Simulation summary

MACE-MPA-0 (machine-learned potential) predicts that Sr2As2O2Se3 [C2/m] has a formation energy from the elements of -1.48 eV per atom. MS-PBEl gives Mo2Ba2NO5 [P4/mmm] a cell volume per atom of 13.3 Å³ per atom. DFT (LDA) predicts that TiCoMnSi2 [I-4m2] has a net magnetic moment μ of 0.42 μ_B/atom. r2SCAN-L predicts that TaVGe [I4/mmm] has an average DOS within approximately ±0.2 eV of the Fermi level of 0.832 states/eV per atom. rVV10 gives C6H2B2Cl2O4 [P-1] (remark: doubtful: two programs disagree under rVV10) an effective mass of electrons of 2.24 m0. rev-vdW-DF2 gives W2Nb2S7Te [P3m1] a theoretical Eg of 0.00 eV. DFT (r2SCAN) predicts that antifluorite potassium monoxide has a bulk modulus B of 32 GPa. HISS predicts that Pd6SbTe2 [I4mm] (+1% biaxial strain in the (001) plane) has a theoretical Eg of 0.00 eV. rev-vdW-DF2 gives HfTaC2 [R-3m] (-2% biaxial strain in the (10-10) plane) a theoretical Eg of 0.00 eV. AM05 predicts that Ni4MnSc [F-43m] has an average DOS within approximately ±0.2 eV of the Fermi level of 0.891 states/eV per atom, a spin polarization ratio near the Fermi energy of -45.73 % and a largest single-site spin moment (m_max) of 3.853 μ_B. DFT-PBEsol gives SnHgAg2S3Se [Pm] a formation energy from the elements of -0.16 eV per atom. DFT (LDA) gives MnRhNiZn [Pmmm] a cell volume per atom of 12.0 Å³ per atom. mBJ predicts that C10H14FeN4O12 [P-1] (at 2 GPa) has a largest single-site spin moment (m_max) of 3.741 μ_B. rSCAN gives GaCu2Mn [Fm-3m] (started as I4/mmm) (remark: doubtful: it includes the strain energy of another functional's geometry) a formation energy from the elements of -0.15 eV per atom. G0W0+BSE predicts that digallium tetrabromide (GaBr2) [C2/m] (at 6 GPa) has a median optical transition energy of 7.392 eV. GFN1-xTB (tight binding) gives Pt4TiS4Se6 [P3m1] (+4.5% shear strain between [1-100] and [0001]) (remark: doubtful: so small a gap may close between the k-points) a theoretical Eg of 0.06 eV. PET-MAD-S 1.6 (machine-learned potential) gives Al4B3Sb3As4 [R3m] a formation energy from the elements of -0.05 eV per atom. Experimentally, Sr2CoWO6 (P21/c) has a volume of 12.39 Å³/atom (diffraction). DFT-PBEsol gives strontium cobalt tungstate (Sr2CoWO6) [Fm-3m] a cell volume per atom of 12.1 Å³ per atom. PBEsol+DMFT predicts that L12 TiPd3 [Pm-3m] (+1.2% biaxial strain in the (111) plane) has a long-time d-shell moment in the paramagnet (maximum over sites) of 0.202 μ_B, a largest instantaneous d-shell moment m_inst of 1.603 μ_B and a quasi-particle mass in units of the bare band mass of 1.223. hybrid DFT (HSE06) predicts that FeMn5Co6 [C2/m] (remark: doubtful: it relaxed to a cell whose proportions differ from the given one's by over 8%) has an average DOS within approximately ±0.4 eV of the Fermi level of 0.225 states/eV per atom, a spin polarization ratio near the Fermi energy of -0.35 % and a largest single-site spin moment (m_max) of 4.086 μ_B. BLYP gives Al2Au5Ca2 [P4/mmm] a cell volume per atom of 22.4 Å³ per atom. mBEEF gives Sc3O [R-3c] (remark: doubtful: it includes the strain energy of another functional's geometry) a formation energy from the elements of -1.55 eV per atom. SevenNet-l3i5 (machine-learned potential) gives CoFe3Hf4 [Pmmm] (remark: without LO-TO splitting) a highest-frequency Γ mode without LO–TO splitting of 195 cm-1. hybrid DFT (HSE06) predicts that Al4Fe3Mn2 [P-3m1] (at 4 GPa) (remark: doubtful) has a net magnetic moment μ of 1.16 μ_B/atom.